DFT results

- SrAl2B2O7 (space group R32): SevenNet-l3i5 (machine-learned potential) volume 14 Å^3/atom [experiment: volume = 13.84 Å³/atom (diffraction)]
- InGa2AlO6 (space group Cm), +1% biaxial strain in the (001) plane: PBE volume 12 Å^3/atom
- Mo2S2SeTe (space group P3m1, no. 156): LDA lowest zone-center optical phonon frequency (negative if imaginary) 29.18 cm-1
- Ru8SiGe3 (space group P-6m2, no. 187): SevenNet-0 (machine-learned potential) lowest zone-center optical phonon frequency (negative if imaginary) -68.69 cm-1